Calculated properties

We ran GW (G0W0 from r²SCAN) on layered perovskite Sr2VO4 and found that its calculated electronic band gap is 1.4 eV. Measurements on Sr2VO4 (I4/mmm) find a band gap of 0.2 eV (film, optical conductivity).
When Ce3TiO7 (cerium titanium oxide) (space group No. 63) is calculated with r²SCAN+U, the calculated electronic band gap is 0.0 eV.
We ran r2SCAN on Y2TaB6 (yttrium tantalum boride) (space group No. 191) and found that its calculated electronic band gap is 0.0 eV.
When Zn2SiO4 (space group No. 121) is calculated with r2SCAN, the calculated electronic band gap is 3.3 eV. When Zn2SiO4 (willemite, R-3) is measured, the band gap is 5.4 eV.